Simulation summary

Compound, Space group, System, measured, Method, Remark, Result
Mg2Pb5Se2Te5, R3m, -, -, PET-OMat-S (machine-learned potential), without LO-TO splitting, highest Γ-point phonon frequency 254 cm-1
C26H12Br4FeO2S12, C2/c, biaxially strained by -1% in the (001) plane, -, r2SCAN, -, DOS within ~0.4 eV of E_F 0.096 states/eV per atom; degree of spin polarisation around E_F -28.81 %; maximum site-projected spin moment 3.841 Bohr magnetons
AgCuS6, C2/m, -, -, r²SCAN+rVV10, -, DOS within ~0.2 eV of E_F 0.333 states/eV per atom
BaCaZr2O6, Amm2, -, -, SCAN, -, average electron effective mass 0.74 m₀
Cs2CeI6, Fm-3m, -, -, MS-B86bl, doubtful, hole effective mass m_h* harmonically averaged over directions 1.583 m₀
HfS2, P42/nmc, -, HfS2 (C6): band gap 1.96 eV (indirect), HISS, -, calculated band gap 1.8 eV
SnMgSe2, Pmmn, -, -, r²SCAN+rVV10, -, calculated direct band gap 1.155 eV
C10Cl8, P21/c, -, "volume 17.53 Å³/atom (100 K, diffraction)", rVV10, -, V/N 18 Å³/atom
CoAu2SnIn, P3m1, ferromagnetically ordered, -, TM, -, total magnetic moment per atom 0.3 Bohr magnetons per atom
RuCo2NiAl4, P4/mmm, biaxially strained by -1.2% in the (100) plane, -, PBEsol, -, cell length c 2.873 Å; mass density 6.792 g/cm3; mean nearest-neighbour distance 2.478 Å; minimum first-shell distance around Al 2.474 Å; longest Al bond length in the first coordination shell 2.493 Å; ε_zz (z normal to the (100) plane) 1.145 %
In2Ga3As2P3, Imm2, -, -, PBEsol, -, V/N 23 Å³/atom
cubic double perovskite Sr2AlTaO6, -, -, -, HLE17, -, median photon energy hν for optical transitions 9.388 eV
Ga2AlB2As5, Imm2, -, -, PBEsol+D3, doubtful: it includes the strain energy of another functional's geometry, formation energy from the elements -0.1 eV atom⁻¹
MgZnHg4S6, Cm, -, -, HSE06, -, mass density 6.171 g/cm3; mean nearest-neighbour distance 2.446 Å; a-axis lattice constant 7.095 Å; lattice parameter b 12.28 Å; cell length c 7.097 Å; β angle of the conventional unit cell 109.4 degrees
C18H8N4O2, C2/m, at a pressure of 1.5 GPa, -, HSE06+D3, doubtful, hole effective mass m_h* harmonically averaged over directions 1.686 m₀
MgGa2Te4, Aem2, -, -, AM05, doubtful: it includes the strain energy of another functional's geometry, energy relative to the I-42m ordering -10.10 meV per atom